Ti2InN (P6_3/mmc), (0001) in-plane biaxial strain of +1.5%; MS-PBEl; atomic volume: 14.7 Å³ per atom
Y2GaAlN4 (C2/m), -1% uniaxial strain along [010]; PET-OMAD-S (machine-learned potential); atomic volume: 11.5 Å³ per atom
C7H3F2N (P2_1/m), at 2 gigapascals; PET-OMAD-S+D3(BJ) (machine-learned potential); atomic volume: 9.8 Å³ per atom [expt.: C7H3F2N (P21/m) at ambient pressure: volume 11.80 Å³/atom (172 K, diffraction)]
infinite-layer NdNiO2; DFT-r2SCAN (remark: doubtful); atomic volume: 12.5 Å³ per atom [expt.: volume 12.61 Å³/atom (diffraction)]